1. LiBaTaO4 (I-4): HSE06 hybrid DFT calculated least direct gap 6.41 eV
2. CdMnS2 (R3m): HSE06 hybrid DFT formation energy -0.98 eV/atom
3. rhombohedral sodium silver sulfide Na3AgS2 (R-3c): HSE06 hybrid DFT calculated band gap 3.20 eV
4. RbOH (I4/m): r2SCAN meta-GGA net magnetic moment 0.00 μB/atom
5. orthorhombic Rb-Sn-Bi compound Rb2SnBi2 (Ibam): GGA-PBE formation energy -0.29 eV/atom
6. rhombohedral Ta-Zn-Al compound Ta2Zn3Al (R-3m): r2SCAN meta-GGA bulk modulus 169 GPa
7. tetragonal IOTm (P4/nmm): GGA-PBE volume 26.1 Å³/atom; vs measured: volume = 23.22 Å³/atom (diffraction)
8. orthorhombic rubidium manganese iron selenide RbMnFeSe3 (C222_1): r2SCAN meta-GGA volume 28.2 Å³/atom
9. orthorhombic strontium indium selenide SrIn2Se4 (Cccm): HSE06 hybrid DFT calculated least direct gap 2.70 eV
10. monoclinic calcium iron rhodium oxide Ca2FeRhO6 (P2_1/c): r2SCAN+U volume 11.3 Å³/atom
11. rhombohedral cesium strontium chloride CsSrCl3 (R-3): r2SCAN+rVV10 density 2.86 g/cm³, energy above competing phases 65 meV/atom, cohesive energy 3.98 eV/atom
12. tetragonal rubidium scandium chromium fluoride Rb2ScCrF6 (I4/mmm): r2SCAN+U largest atomic moment 3.58 μB, magnetisation 0.00 T, lead of parallel spins over the best other order -1.9 meV per magnetic atom
13. rhombohedral C2CaCdO6 (R32): r2SCAN meta-GGA calculated band gap 4.09 eV
14. orthorhombic strontium zinc oxide SrZnO2 (Pnma): GGA-PBE volume 14.2 Å³/atom; vs measured: volume = 13.90 Å³/atom (diffraction)
15. tetragonal iron fluoride Fe2F7 (I4/mmm): r2SCAN+U calculated band gap 4.08 eV
16. trigonal hafnium titanium sulfide HfTi2S6 (P-31m): HSE06 hybrid DFT calculated least direct gap 1.61 eV